Computed values

* Cu2 Mg1 S1 Se3 Si1 (space group Cm): r2SCAN+rVV10 formation energy from the elements -0.7 eV per atom
* C1 Hf6 N1 (space group P-31c): DFT (r2SCAN) surface energy γ of the lowest-energy face in its most stable termination 2.00 J m⁻², work function of the most stable termination of the lowest-energy surface 3.97 eV
* Au1 Gd1 In1 (space group P-62m): DFT (r2SCAN) cell volume per atom 23 Å³/atom; vs lab value: volume = 22.71 Å³/atom (diffraction)
* Bi1 Na1 Te2 (space group R-3m): DFT (r2SCAN) formation energy from the elements -0.7 eV per atom
* Fe4 Mn1 Si2 V1 (01-18) (space group R-3m): DFT (r2SCAN) E_vac − E_F 4.7 eV
* thortveitite-type In2Ge2O7 (space group C2/m): hybrid DFT (HSE06) formation energy from the elements -1.7 eV per atom
* Cu4 Ge4 Ho3 (space group Immm): DFT (r2SCAN) D_calc 9.14 g/cc, signed distance to the hull of all other phases (positive above) -30 meV/atom, density of states at the Fermi level 0.19 per eV per atom
* ZrAl3-type Pd3Tl (space group I4/mmm): DFT (r2SCAN) formation energy from the elements -0.2 eV per atom
* Al1 Fe3 Zr2 (space group P63/mmc): r2SCAN+rVV10 net spin moment 0.0 μB per atom
* Y2FeGe4 (space group P21): DFT (r2SCAN) cell volume per atom 19 Å³/atom
* C1 Mo3 Zn2 (space group P4132): DFT (r2SCAN) theoretical band gap 0.0 eV
* Rh3 Sn2 Tb1 (space group P-3m1): DFT (r2SCAN) cell volume per atom 18 Å³/atom